TiTaWMo (Cmm2), -1.6% biaxial strain in the (010) plane by DFT-LDA -> volume 15.5 Å³/atom
GaAl2N3 (P3m1), +1% biaxial strain in the (11-20) plane by HSE06@PBE -> theoretical smallest direct gap 4.135 eV; vs measured: GaAl2N3 (alloy, P63mc): band gap 4.87 eV (film, optical transmittance and reflectance)